DFT results

Formula	Space group	System	Functional	Remark	Result	measured
Pb2H3Br	P-3m1	-	SevenNet-0 (machine-learned potential)	doubtful: it relaxed to a cell whose proportions differ from the given one's by over 8%	softest optical mode frequency at q = 0 (negative if unstable) -315.5 1/cm	-
C16H12S2	P21	-	HSE06+D3	-	cell volume per atom 11 A^3/atom	volume = 10.77 Å³/atom (300 K, diffraction)
TiRhCoZn	F-43m	-	EV93	-	density of states within about 0.2 eV of the Fermi energy 0.188 states/eV per atom; average Fermi velocity 3.760 10⁵ m/s	-
Sn2Ga2Y2N	I4/mmm	-	PET-MAD-S 1.6 (machine-learned potential)	without LO-TO splitting	ω_max(Γ) 555 1/cm	-
Cr5CuSe8	F-43m	-	PBEsol+DMFT	-	largest screened d-shell local moment in the paramagnetic phase 3.929 μB; instantaneous d-shell moment (maximum over sites) 4.081 μB	-
Mg2AsN3	Cmc21	+1.12% shear strain between [100] and [001]	PET-OMat-S (machine-learned potential)	-	elastic strain energy 0.389 meV/atom; shear stress 0.878 GPa	-
θ-Al2O3	C2/m	+1.2% uniaxial strain along [100]	rigid-ion Morse (force field)	-	cell volume per atom 9 A^3/atom	unstrained Al2O3 (C2/m): volume = 9.37 Å³/atom (diffraction)
cubic MoBaO3	-	-	WC	-	bulk elastic modulus 198 GPa	-
Y4LuP5	I4/m	+1% biaxial strain in the (001) plane	PET-OMat-S (machine-learned potential)	-	cell volume per atom 23 A^3/atom	-
HfSSe	C2/m	at 3 GPa	r²SCAN+D3(BJ)	-	d_max from Se to its first coordination shell 2.648 angstrom; ΔV/V_0 -7.011 %	-
SnNaPO5	C2/c	-	hybrid DFT (HSE06)	-	computed E_g 5.2 eV	-
PbPd6Sb	Cm	-	DFT-PBEsol	-	density of states within about 0.4 eV of the Fermi energy 0.439 states/eV per atom; configurational energy (P4/mmm ordering taken as zero) -0.595 meV/atom	-